First-principles data

We ran PBEsol on B2CTe in I-42d and found that its shear modulus (Hill average) is 144.0 GPa, its Young's modulus (Hill average) is 338.5 GPa, its elastic constant C11 is 342.3 GPa, its elastic constant C12 is 61.52 GPa, its elastic constant C13 is 110.0 GPa and its elastic constant C33 is 315.6 GPa.
We ran PBEsol on RbVF6 in R-3m, no. 166 (remark: doubtful) and found that its electron effective mass is 6.71 m_e.
We ran r2SCAN on BaCa2Ta2O8 in R3m and found that its electron effective mass is 0.47 m_e.
We ran r2SCANh on Cu2ZnSnS2Te2 in Fmm2, no. 42 and found that its calculated band gap is 0.43 eV.
When BaAcO2I in I4mm, no. 107 is calculated with optB86b-vdW, the calculated band gap is 3.23 eV.
When Cd5ZnSe4Te2 in P3m1, no. 156 is calculated with PBEsol+D3 (remark: doubtful: it includes the strain energy of another functional's geometry), the formation energy is -0.44 eV/atom.
When Mn3ZnC in Pm-3m, no. 221 ((110) biaxial strain, ε = -2.4%) is calculated with r2SCAN, the magnetic moment is 1.93 μB/atom. In experiments on unstrained Mn3ZnC (perovskite, Pm-3m), the saturation moment per atom is 0.948 μB (printed per Mn atom).
We ran revM11 on CdZnPbO4 in Imma, no. 74 and found that its calculated band gap is 6.46 eV.
We ran r2SCAN on MgNbZnNi in F-43m and found that its density is 6.737 g/cm³, its mean distance to the nearest neighbour is 2.683 Å, its lattice constant a is 6.196 Å and its mean distance from the Zn site to its 8 nearest neighbours is 2.683 Å.
We ran DD-r2SCANH on AgGa2S3I in Cm, no. 8 and found that its calculated band gap is 2.65 eV.
When Cs2LiAg3Cl4I2 in P1, no. 1 is calculated with PBEsol, the mean electronic relative permittivity is 3.421 and the long-wavelength refractive index (mean over directions) is 1.849.
When LaPd5Al2 in I4/mmm, no. 139 is calculated with optB88-vdW, the density of states within about 0.2 eV of the Fermi level is 0.301 states/eV per atom.
When ZnIn2PbCl6 in R3, no. 146 is calculated with HSE06, the volume is 29.3 Å³/atom.
We ran HSE03+SOC on Hf4C3N in Cmmm, no. 65 and found that its calculated band gap is 0.00 eV.
When ordered Ti0.5Hf0.5S2 in P-6m2, no. 187 is calculated with r2SCAN+D3(BJ) (remark: without LO-TO splitting), the highest zone-center phonon is 390 cm-1.
When Cs2SrZnI2Br4 in I4/mmm, no. 139 is calculated with TASK, the calculated band gap is 4.15 eV.
We ran HISS on Ba3Zn2P4 in C2/m, no. 12 and found that its volume is 25.7 Å³/atom.
We ran SevenNet-0 (machine-learned potential) on In3Ga2As2Bi3 in R3m, no. 160 and found that its bulk modulus is 35 GPa.
When ScPtZn in I4mm, no. 107 is calculated with r2SCAN, the volume is 16.6 Å³/atom.
We ran r2SCAN+rVV10 on Ta2O5 in Pmmn, no. 59 ((100) biaxial strain, ε = +0.8%) and found that its energy relative to the unstrained cell is 2.088 meV/atom and its mean in-plane stress, positive in tension is 2.981 GPa.
When Ti2Co in I4/mcm, no. 140 is calculated with HSE06, the volume is 14.6 Å³/atom. Experimentally, Ti2Co (Fd-3m) has a volume of 12.70 Å³/atom (diffraction).
We ran PET-OMat-S+D3(BJ) (machine-learned potential) on BaAg2HfSe3S in P1, no. 1 and found that its formation energy is -1.03 eV/atom.
When Y2ZrO5 in Cmc21, no. 36 (same cell size and shape as Bi2ZrO5) is calculated with r2SCAN+D3(BJ), the mean electronic relative permittivity is 3.634 and the long-wavelength refractive index (mean over directions) is 1.906.
We ran LDA on AgPtPd2 in P4/mmm, no. 123 (same cell size and shape as MgPtPd2) (remark: doubtful) and found that its density of states within about 0.2 eV of the Fermi level is 1.008 states/eV per atom and its mean Fermi velocity is 3.404 10⁵ m/s.